First-principles data

DFT (PBEsol) run on triclinic NbO6SbTi (P-1), -0.5% biaxial strain parallel to (001) finished: V/N = 12.1 Å^3/atom
PET-OMat-S (machine-learned potential) run on CsCl-type CuZr, under uniaxial strain of -0.5% in the [110] direction finished: V/N = 17.4 Å^3/atom
DFT (LDA) run on orthorhombic O3SiZn (Ibam), starting from the C2/c structure finished: V/N = 13.6 Å^3/atom [lab value: O3SiZn (C2/c): volume = 11.05 Å³/atom (diffraction)]
MACE-MPA-0 (machine-learned potential) run on tetragonal Ge3Si2Sn (I-4m2) finished: V/N = 23.9 Å^3/atom
rev-vdW-DF2 run on hexagonal PbSSeZn (P-6m2) finished: V/N = 29.6 Å^3/atom
DFT (PBEsol) run on CSnTi2 MAX phase (P6_3/mmc) finished: V/N = 14.5 Å^3/atom
DFT (PBE) run on monoclinic CoNiSb6 (C2/m) finished: V/N = 24.2 Å^3/atom
DFT (r2SCAN) run on cubic H6LiNaSi (F-43m) finished: V/N = 9.5 Å^3/atom
optB88-vdW run on orthorhombic As2NbTa (Imm2), +1% biaxial strain parallel to (001) finished: V/N = 18.1 Å^3/atom
CHGNet 0.3.0 (machine-learned potential) run on rhombohedral CoOPtSe (R3m), under uniaxial strain of -1.5% in the [11-20] direction finished: V/N = 14.7 Å^3/atom
DFT (PBE) run on monoclinic Al3O6Y (C2/m) finished: V/N = 11.7 Å^3/atom
MACE-MPA-0 (machine-learned potential) run on tetragonal Cd2SeSn2Te3 (P4/mmm) finished: V/N = 29.4 Å^3/atom
revTPSS run on cubic GaN4Sc3 (P-43m) finished: V/N = 13.9 Å^3/atom
MACE-MPA-0+D3(BJ) (machine-learned potential) run on hexagonal GaSe (P-6m2) finished: V/N = 24.6 Å^3/atom [lab value: volume = 24.14 Å³/atom (diffraction)]
r2SCAN+D3(BJ) run on monoclinic CuGaI4 (P2/m), at 3 gigapascals finished: V/N = 28.1 Å^3/atom [lab value: CuGaI4 (I-4) at ambient pressure: volume = 35.91 Å³/atom (diffraction)]
SevenNet-0 (machine-learned potential) run on trigonal CdMgS4Zn2 (P3m1), -2% biaxial strain parallel to (0001) finished: V/N = 21.8 Å^3/atom
MACE-MPA-0 (machine-learned potential) run on trigonal OSeZn2 (P3m1) finished: V/N = 17.7 Å^3/atom
PET-MAD-S 1.6 (machine-learned potential) run on trigonal HfN3TiZr (P3m1), under uniaxial strain of +1% in the [0001] direction finished: V/N = 11.2 Å^3/atom
DFT (r2SCAN) run on rhombohedral ClNPb2 (R-3m) finished: V/N = 22.6 Å^3/atom
DFT (PBEsol) run on orthorhombic GeO2 (Fddd) finished: V/N = 16.5 Å^3/atom [lab value: GeO2 (P42/mnm): volume = 9.26 Å³/atom (diffraction)]
DFT (PBEsol) run on FePdAs2Se2 (P21) finished: V/N = 16.7 Å^3/atom
optB88-vdW run on tetragonal CuS (P4_2/mmc), under uniaxial strain of +1.6% in the [100] direction finished: V/N = 18.8 Å^3/atom [lab value: unstrained CuS (P63/mmc): volume = 17.04 Å³/atom (diffraction)]
PET-MAD-S 1.6 (machine-learned potential) run on orthorhombic CGe4PbSi4 (Imm2) finished: V/N = 20.6 Å^3/atom
PBE+U run on monoclinic Co2Cr2Nb2O9 (Cc) finished: V/N = 11.7 Å^3/atom